[HSE06+D3] BiSI (P2₁/m): computed smallest direct gap = 2.519 eV [measured: BiSI (Pnma): smallest direct gap = 1.63 eV (room-temperature photoluminescence peak)]
[PBEsol on HSE06 bands + SOC] NaAlTe2 (R-3m): electron mobility (directional average, 300 K) = 143.2 cm²/(V s), 300 K electron mobility parallel to the basal plane = 169.2 cm²/(V s), c-axis electron mobility μn (300 K) = 91.09 cm²/(V s), isotropically averaged hole mobility (T = 300 K) = 23.87 cm²/(V s), hole mobility perpendicular to the c axis at room temperature = 33.65 cm²/(V s), mobility of holes in the c direction at room temperature = 4.320 cm²/(V s)
[DFT-r2SCAN] Mg₂YCu₂ (I4/mmm): lowest optical phonon frequency at Γ (imaginary shown as negative) = 115.7 cm-1
[PET-OMAD-S (machine-learned potential)] Cs₂BaCaZnSe₄ (Cm): cell volume per atom = 35.1 Å^3/atom
[DFT-r2SCAN] KNa₂Cu₃P₂ (R3̄m): computed smallest direct gap = 0.729 eV
[DFT-HSE06] AlB2-type TaB2 (P6/mmm): density of electronic states g(E) within roughly 0.4 eV on either side of the Fermi level = 0.288 states/eV per atom
[DFT-r2SCAN] Sr₄PBiO (I4mm): lowest optical phonon frequency at Γ (imaginary shown as negative) = 57.67 cm-1, relative permittivity εr (electronic contribution, averaged over directions) = 7.167, long-wavelength refractive index n∞ averaged over polarisation directions = 2.677
[mBEEF] RbRaF₆ (Pm3̄), -2% strain applied along the [001] axis: density of electronic states g(E) within roughly 0.2 eV on either side of the Fermi level = 1.361 states/eV per atom
[DFT-r2SCAN] ordered Mg₀.₅Zn₀.₅O (R3m), (0001) in-plane biaxial strain of -1.5%: cell volume per atom = 11.6 Å^3/atom
[DFT-PBEsol] Cs₂AgGaF₆ (Fm3̄m): E_f = -2.44 eV per atom
[r2SCAN+D3(BJ)] Nb₄Pt (Fmmm): density of electronic states g(E) within roughly 0.4 eV on either side of the Fermi level = 0.966 states/eV per atom
[DFT-r2SCAN] tetragonal BaNi₂As₂ (I4/mmm) (remark: doubtful: two programs disagree under PBEsol): length of lattice vector c = 11.99 Å [measured: a = 4.112, c = 11.54 Å]